Computed values

At the PBEsol level, a two-dimensional crystal of 2H-tungsten ditelluride [P63/mmc, no. 194] (1-layer slab) shows a calculated VBM–CBM gap of 1.12 eV. In experiments on WTe2 (Pmn21), the band gap is 0.07 eV (nanostructure, 1 layer, micro-focus laser ARPES at 30-40 K).
At the PBEsol level, the (11-20) surface of TiNbAlC [P-6m2] (7.6 Å film) shows a calculated VBM–CBM gap of 0.00 eV.
At the HSE06 level, CdIn2S4 [I-4] shows a calculated VBM–CBM gap of 2.59 eV. In the lab, CdIn2S4 (spinel, Fd-3m) shows a band gap of 2.3 eV.
At the r2SCAN level, a (10-10)-oriented Hf2CN surface [P-3m1, no. 164] (5.5 Å thick layer) shows a calculated VBM–CBM gap of 0.00 eV.
According to PBEsol, the (101) surface of Zr2Fe [I4/mcm] (4.2 Å film) has a calculated VBM–CBM gap of 0.00 eV. In experiments on bulk Zr2Fe (C16, I4/mcm), the band gap is 0 eV (a metal, no gap).
At the r2SCAN level, a (100)-oriented RbAuI3 surface [C2/m, no. 12] (11.7 Å thick layer) shows a calculated VBM–CBM gap of 0.90 eV. As measured, bulk RbAuI3 (distorted double perovskite, monoclinic, C2/m) has a band gap of 1.11 eV (powder absorption spectroscopy).
At the revPBE level, a (11-20)-oriented CdZnTe2 surface [R3m, no. 160] (9.0 Å thick layer) shows a calculated VBM–CBM gap of 1.65 eV.
According to GW (G0W0@PBE), CsSrBrCl2 [P4mm, no. 99] has a calculated VBM–CBM gap of 7.21 eV.
According to RPBE, a (100)-oriented CaPd2As2 surface [I4/mmm, no. 139] (8.7 Å thick layer) has a calculated VBM–CBM gap of 0.00 eV. When bulk CaPd2As2 (I4/mmm) is measured, the band gap is 0 eV (a metal, no gap).
At the PBE0 level, ZnCd3O4 [P-43m, no. 215] shows a calculated VBM–CBM gap of 1.88 eV. In the lab, ZnCd3O4 (alloy, Fm-3m) shows an optical gap of 2.8 eV.
According to PW91, SrCaOsH6 [F-43m, no. 216] has a calculated VBM–CBM gap of 2.53 eV.
At the HSE06 level, a (0001)-oriented trigonal tellurium surface (13.9 Å thick layer) shows a calculated VBM–CBM gap of 0.00 eV. When bulk Te (hexagonal, P3121) is measured, the band gap is 0.32 eV (electrical conductivity).